DFT results

ordered W$_{0.75}$Mo$_{0.25}$Se$_2$ in Pmm2; PBE+D3(BJ); calculated band gap: 0.81 eV
Zn$_2$InAl$_3$O$_8$ in R-3m; PBE+D3(BJ); calculated band gap: 2.81 eV
CaPbZr$_2$O$_6$ in Pmm2; DFT-LDA; calculated band gap: 3.27 eV
IrSbSe in Pca2$_1$; DFT (PBE); calculated band gap: 0.88 eV
WMoS2Se2 in P3m1; HSE06@PBE; calculated band gap: 1.16 eV; vs lab value: WMoS2Se2 (alloy, P63/mmc): optical gap 1.74 eV (nanostructure, UV-Vis absorbance)
CuPt-ordered Ga$_{0.5}$In$_{0.5}$Sb in R3m; DFT (PBEsol); calculated band gap: 0.00 eV; vs lab value: Ga0.5In0.5Sb (alloy, F-43m): band gap 0.34 eV
SnPtS3Se, sheet, +1.5% uniaxial strain along a shortest lattice vector; PBE0@PBE; calculated band gap: 2.77 eV
rutile-type silica, at a pressure of 2.5 GPa; GW (G0W0 from PBEsol); calculated band gap: 8.34 eV; vs lab value: SiO2 (P42/mnm) at ambient pressure: optical gap 8.75 eV (single crystal, 290 K, optical absorption threshold)
Rb2Au2I5Cl in Cm, -2% biaxial strain in the (100) plane; HSE06@PBE; calculated band gap: 0.81 eV
Bi$_4$O$_4$TeSe in Cmmm, +1% uniaxial deformation along [010]; MS2; calculated band gap: 0.18 eV
Bi3Cu3Sn2 in Pmm2; DFT (PBEsol); calculated band gap: 0.00 eV
Sc$_2$GaAlO$_6$ in P-6m2; SCAN; calculated band gap: 3.79 eV
Nb$_3$W$_3$Zn$_4$ in Amm2, -3.6% (010) biaxial strain, out-of-plane dimension fixed; DFT (PBE); calculated band gap: 0.00 eV
T′-Sm2CuO4 in I4/mmm, on the lattice of Pr2CuO4; DFT (PBEsol); calculated band gap: 0.00 eV; vs lab value: unstrained Sm2CuO4 (I4/mmm): optical gap 1.2 eV
Pt3Pd3Si2 in Pmmm, on the lattice of Pt3Ni3Si2; DFT (PBE); calculated band gap: 0.00 eV
ordered Mg$_{0.5}$Zn$_{0.5}$O in R-3m; HSE06 hybrid DFT; calculated band gap: 4.11 eV; vs lab value: Mg0.5Zn0.5O (alloy): band gap 4.5 eV (film)
Ga$_3$NPAs in Cm; DFT (PBE); calculated band gap: 0.00 eV
ScTi$_3$N$_4$ in Cmmm; revPBE; calculated band gap: 0.00 eV
In4AsN3 in P-43m; r2SCAN0 (remark: doubtful: the k-mesh, or the interpolation on it, may be too coarse); calculated band gap: 0.64 eV
B8 magnesium telluride; GW (G0W0 from PBE); calculated band gap: 1.58 eV; vs lab value: MgTe (phase not stated): band gap 3.49 eV
LiAgGeO3 in Pmm2, +0.5% uniaxial strain along [001]; HSE06@PBE; calculated band gap: 1.94 eV
ordered Sn$_{0.125}$Si$_{0.375}$Ge$_{0.5}$ in I2$_1$2$_1$2$_1$; r2SCAN meta-GGA; calculated band gap: 0.57 eV
CsHf2P2 in I4/mmm; DFT (PBEsol); calculated band gap: 0.00 eV
2H-tin disulfide in P-3m1, biaxially strained by -0.8% in the (0001) plane; GW (G0W0 from PBE); calculated band gap: 2.19 eV; vs lab value: unstrained SnS2 (berndtite, P-3m1): band gap 2.1 eV
ordered Ta$_{0.25}$Nb$_{0.75}$P in Cc, Cc ordered phase, 50% dissimilar pairs; WC; calculated band gap: 0.00 eV
ordered PtGe$_{0.125}$Si$_{0.875}$ in Cm, biaxially strained by +0.5% in the (010) plane; LAK; calculated band gap: 0.00 eV
GaAl$_2$As$_3$ in P3m1, constrained to the GaAl$_2$P$_3$ lattice; GW (G0W0 from PBE); calculated band gap: 1.73 eV
Li$_2$TaNbO$_6$ in R3; HSE06@PBE; calculated band gap: 5.46 eV
zinc-blende gallium nitride in F-43m, at a pressure of 8 GPa; GW (G0W0 from PBE); calculated band gap: 3.06 eV; vs lab value: GaN (zincblende, F-43m) at ambient pressure: band gap 3.23 eV (298 K)
LiAsO2 in P4mm, on the lattice of LiSbO2; HSE06@PBE; calculated band gap: 2.19 eV
PbCdSe2 in P3m1, on the lattice of PbCdS2; DFT-LDA; calculated band gap: 0.31 eV
cubic CsPbF3 in Pm-3m, -0.75% biaxial strain in the (001) plane; HSE06@PBE; calculated band gap: 3.88 eV